We ran DFT (r2SCAN) on Ge_Si (14-fold site) in Si4TaTi (F222, #22) (1 out of 24) and found that its unit cell dimension a is 4.800 Å, its unit cell dimension b is 8.312 Å, its unit-cell parameter c is 8.583 Å, its ⟨d⟩ from the doped site to its 14 NNs is 2.854 Å and its change in average atomic volume is 0.498 %.

We ran DFT (PBEsol) on the (010) surface plane of TiSi (titanium monosilicide) (Cmmm, #65) (8.4 Å thick) (remark: doubtful: it includes the strain energy of another functional's geometry) and found that its surface energy γ is 1.41 J m⁻².

When a 2D form of S3SeTaW (C2/m, #12) (2 monolayers) is calculated with PBE+D3(BJ), the cleavage energy Ecl is 0.59 J m⁻².

Experimentally, InN (P63mc) has an electron affinity of 5.8 eV (approximate). When the (11-20) surface plane of wurtzite indium(III) nitride (9.0 Å thick) is calculated with PBEsol+D3, the EA is 4.88 eV.

When CaPbHfTiO6 (Pm) is calculated with DFT (PBEsol) (remark: doubtful: the cell and its end members may not have kept one structure), the mixing enthalpy with respect to Pmm2 CaPbTi2O6 and Pmm2 CaPbHf2O6 is 7.324 meV per atom.

When the (11-20) surface plane of ordered ZnS0.25Se0.25Te0.5 (P3m1, #156) (10.2 Å thick) is calculated with DFT (PBEsol), the E_vac − E_VBM is 5.30 eV.

We ran DFT (PBE) on Al8CuPt3Ta4 (Immm, #71) and found that its average volume per atom is 15.8 A^3/atom.

When GeSiTi (F222, #22) is calculated with PET-OMat-S (machine-learned potential), the average volume per atom is 15.2 A^3/atom.

As measured, CrCl3 (monoclinic layered, C2/m) has an optical gap of 3.1 eV (optical transmission). When CrCl3 (chromium trichloride) (P3_212, #153) is calculated with DFT-LDA, the calculated band gap is 1.45 eV.

When the (001) surface plane of Al4Ni3 (C2/m, #12) (9.0 Å thick) is calculated with vdW-DF-cx, the electronic density of states near the Fermi level (within about 0.2 eV) is 0.547 states/eV per atom.

In the lab, Cu2S (monoclinic low chalcocite, P21/c) shows a smallest direct gap of 1.47 eV (nanostructure, film, UV-visible reflectance). When the (001) surface plane of tetragonal chalcocite (cuprous sulfide) (10.4 Å thick) is calculated with hybrid DFT (HSE06), the calculated Eg (direct) is 2.186 eV.

We ran AM05 on a (11-20)-oriented film of CuPt (~10 Å slab cut parallel to {110} of the cubic parent structure, with Co occupying the outermost Cu sites) and found that its electron work function is 4.56 eV.

We ran vdW-DF on ordered W0.5Mo0.5SSe (Cm, #8) (remark: doubtful: it includes the strain energy of another functional's geometry) and found that its E_form is -0.66 eV/atom.

We ran DFT (PBEsol) on NiIr (P4/mmm) (remark: doubtful: it includes the strain energy of another functional's geometry) and found that its enthalpy of mixing ΔH_mix with respect to pure Fm-3m iridium and Fm-3m nickel is 48.74 meV per atom.

When a neutral Al-on-Ni antisite in NiCuAl (P3m1) (27-atom cell, from the pure elements) is calculated with PET-OMat-S (machine-learned potential), the energy of formation is -0.50 eV.

In the lab, WSi2 (I4/mmm) shows a work function of 4.62 eV. We ran DFT (r2SCAN) on the (001) surface of tetragonal WSi2 (I4/mmm) (3.9 Å film) and found that its electron work function is 4.57 eV.

Experimentally, YTaO4 (phase not stated) has an optical gap of 5.2 eV (luminescence excitation spectrum). When YTaO4 (yttrium orthotantalate) (P2_1, #4) is calculated with HSE06@PBE, the calculated band gap is 5.07 eV.

We ran DFT (PBEsol) on neutral Ge_Sn in ordered Sn0.5Ge0.5O2 (Cmmm, #65) (simulation box of 24 atoms) and found that its average outward movement of the atoms coordinating the defect site is -0.097 Å and its displacement d_max of the most displaced host atom is 0.124 Å.

When N8Si3Zr3 (R3, #146) is calculated with DFT (r2SCAN), the unit cell dimension a is 9.242 Å and the unit-cell parameter c is 6.717 Å.

Experiment gives ZrO2 (phase not stated) an electron affinity of 2.07 eV. When the (100) surface of ZrO2 (Pca21) (10.5 Å film) is calculated with HSE06@PBE, the EA is 3.06 eV.

We ran DFT (PBE) on neutral V_Si in FSi2Y3 (P-4m2, #115) (simulation box of 24 atoms) and found that its electronic density of states near the Fermi level (within about 0.4 eV) is 0.721 states/eV per atom.

When Cd3CoSe4 (Amm2, #38) is calculated with PET-OMat-S (machine-learned potential), the Voigt–Reuss–Hill shear modulus is 17.54 GPa, the Young's modulus (Voigt–Reuss–Hill average) is 46.63 GPa, the highest zone-center phonon frequency of the computed cell is 212.8 1/cm, the VRH Poisson's ratio is 0.330, the polycrystalline longitudinal sound velocity is 3.588 km/s and the transverse wave speed cT in a polycrystalline solid is 1.810 km/s.

We ran DFT (PBE) on a (010) film of TiRe (about 9 Å thick ({110} on the underlying cubic axes), with Al for the outermost Ti) and found that its average nearest-neighbor distance is 2.622 Å, its vertical distance between the top and bottom atoms is 7.292 Å and its nearest-neighbour distance from a substitution site to the rest of the slab is 2.699 Å.

When a 2D form of ordered Sn0.5Ge0.5S (Pmc2_1, #26) (2 monolayers) is calculated with DFT (PBEsol) (remark: doubtful), the EA is 4.06 eV.